At the GGA-PBE level, TaVO5 in Pm shows a hole conductivity effective mass (directional harmonic mean) of 1.867 m_0.
According to r²SCAN, Hf3TiO8 in I-42m has a V/N of 10.8 Å³/atom.
When CuCl2 (C2/m) is measured, the formation enthalpy is -220.1 kJ/mol, or -0.7604 eV/atom (298 K). According to SevenNet-0 (machine-learned potential), CuCl2 (cupric chloride) in Fm-3m (remark: doubtful: it includes the strain energy of another functional's geometry) has an E_f of -0.19 eV/atom.
According to LDA, Al2PAs in P-4m2 has a Debye temperature ΘD from the average sound velocity of 458.1 K.
In the lab, SbNbO4 (stibiocolumbite, Pna21) shows a density of 5.68 g/cm³ (calculated from unit cell, X-ray). According to LDA, SbNbO4 in Cmmm has a lattice parameter along the a axis of 6.966 Å, a b-axis length of 7.068 Å, a unit-cell parameter c of 3.164 Å, a crystal density of 5.941 g/cm3 and an average nearest-neighbor distance ⟨dNN⟩ of 2.014 Å.
According to PET-MAD-S 1.6 (machine-learned potential), Zn2HgSTe2 in P3m1 has a bulk elastic modulus of 49 GPa.
According to GGA-PBE, příbramite (copper antimony diselenide) (+2.4% equibiaxial strain in (010)) has an E_strain of 5.608 meV/atom and a mean in-plane normal stress in the tension-positive convention of 1.487 GPa.
According to MACE-MPA-0 (machine-learned potential), NbFeSb (niobium iron antimonide) in F-43m has a V/N of 17.1 Å³/atom.
According to HSE06@PBE, YInGeSiO7 in P1 (+2% equibiaxial strain in (001)) has a computed band gap Eg of 4.67 eV.
According to PET-OMAD-S (machine-learned potential), Ti2CuAl in P4/mmm (-1% biaxial strain in the (001) plane) has a V/N of 14.7 Å³/atom.
At the GGA-PBE level, Sn3SiGe4 in R3 shows a V/N of 25.1 Å³/atom.
At the GGA-PBEsol level, HfWTi3C5 in R3m shows an E_f of -0.76 eV/atom.
According to MACE-MPA-0 (machine-learned potential), HfZr2CN2 in I4mm (+2.4% biaxial strain in the (001) plane) has a V/N of 12.7 Å³/atom.
At the GGA-PBE level, TiNiGe2Si2 in C2 (remark: doubtful: it includes the strain energy of another functional's geometry) shows an E_f of -0.09 eV/atom.
According to GGA-PBEsol, AuCu3Sn4 in C2/m has a V/N of 19.3 Å³/atom.
When unstrained TiC (Fm-3m) is measured, the volume is 10.13 Å³/atom (diffraction). At the PET-OMat-S (machine-learned potential) level, rock-salt titanium monocarbide (+3% equibiaxial strain in (111)) shows a V/N of 10.6 Å³/atom.
At the GGA-PBE level, NbSiC2 in P-4m2 shows an E_f of 0.21 eV/atom.
According to GGA-PBEsol, marcasite-type ruthenium diarsenide has a largest As–ligand distance in the first coordination shell of 2.494 Å.
According to PET-OMAD-S (machine-learned potential), Ca2TiGeP4 in I-4 has a V/N of 22.4 Å³/atom.
At the GGA-PBE level, MgCdSn2S4 in Amm2 shows a crystal density of 3.561 g/cm3, an average nearest-neighbor distance ⟨dNN⟩ of 2.553 Å, a lattice parameter along the a axis of 3.770 Å, a b-axis length of 10.98 Å, a unit-cell parameter c of 11.32 Å and a first-shell ⟨d⟩ at the S site of 2.941 Å.
Measurements on Mg2Pb (Fm-3m) find a volume of 26.62 Å³/atom (diffraction). According to PBE+D3(BJ), antifluorite dimagnesium plumbide has a V/N of 26.2 Å³/atom.
According to WC, NiCo2Al2 in P3m1 has a DOS within ~0.2 eV of EF of 1.214 states/eV per atom, a spin polarisation near the Fermi level of -55.64 % and a largest atomic spin magnetic moment of 1.145 μ_B.
At the LDA level, CdZnSe2 in R3m (+2% biaxial strain in the (0001) plane) shows an E_strain of 5.920 meV/atom and a mean in-plane normal stress in the tension-positive convention of 2.029 GPa.
At the r2SCAN+rVV10 level, TiSnS4 in P-3m1 shows a hole conductivity effective mass (directional harmonic mean) of 0.777 m_0.